Calculated properties

According to HSE, Bi4Sb2O9 in Aem2 has a computed band gap of 2.40 eV.

At the HSE level, monoclinic chromium difluoride in P21/c, no. 14 shows a computed band gap of 3.99 eV.

According to r²SCAN, monoclinic LiAgAl2Te4 in Pc, no. 7 has a computed band gap of 2.40 eV.

According to r²SCAN, V5MoGe2 in C2 has a computed band gap of 0.00 eV.

According to r2SCAN+rVV10, tetragonal LiAlSiS4 in P-42c, no. 112 has a computed band gap of 3.34 eV.

At the HSE level, Cu2InAlSeS3 in P1 shows a computed band gap of 1.91 eV.

At the r2SCAN+rVV10 level, ZnGa4P4S in R3m shows a computed band gap of 1.77 eV.

At the r²SCAN level, hexagonal manganese monosulfide in P63/mmc, no. 194 shows a computed band gap of 1.12 eV.

At the r²SCAN level, cubic Cs2NaIrF6 in Fm-3m, no. 225 shows a computed band gap of 2.84 eV.

At the r2SCAN+rVV10 level, Na2YO2 in P-3m1 shows a computed band gap of 0.00 eV.

According to r²SCAN, rhombohedral MgGa6SiO12 in R-3, no. 148 has a computed band gap of 3.64 eV.

According to GW (G0W0@r2SCAN), Al4Si2C5 in R-3m has a computed band gap of 2.09 eV.

At the DD-r2SCANH with spin-orbit coupling level, monoclinic TlGa2I3 in P21/m, no. 11 shows a computed band gap of 2.41 eV.

As measured, NaSbS2 (C2/c) has an optical gap of 1.73 eV (at room temperature, by diffuse reflectance, on a powder). According to G0W0 with spin-orbit coupling, α-sodium antimony disulfide has a computed band gap of 1.90 eV.

At the HSE level, hexagonal aluminum orthoborate in P-62c, no. 190 shows a computed band gap of 7.89 eV.

Experimentally, InGa3N4 (alloy, P63mc) has a band gap of 2.55 eV (film, 105 nm, 295 K, optical transmission). At the r²SCAN level, InGa3N4 in P-4m2 shows a computed band gap of 1.23 eV.

At the HSE level, tetragonal BeCP2 in I-42d, no. 122 shows a computed band gap of 2.03 eV.

At the HSE level, Be3SiS5 in C2221 shows a computed band gap of 3.79 eV.

According to HSE, trigonal Pb3AsF3 in P3m1, no. 156 has a computed band gap of 0.86 eV.

According to r²SCAN, Fe2BiO in I41/amd has a computed band gap of 0.00 eV.

According to DD-r2SCANH with spin-orbit coupling, PbTi2SnW2O12 in Pc has a computed band gap of 2.85 eV.

Experiment gives CsIO3 (R3m) a band gap of 4.2 eV (powder). At the G0W0 with spin-orbit coupling level, CsIO3 in R3m shows a computed band gap of 5.33 eV.

At the r2SCAN+rVV10 level, tetragonal beryllium imide in P4/nmm, no. 129 shows a computed band gap of 3.86 eV.

At the HSE level, orthorhombic gallium antimonate in Cmmm, no. 65 shows a computed band gap of 3.16 eV.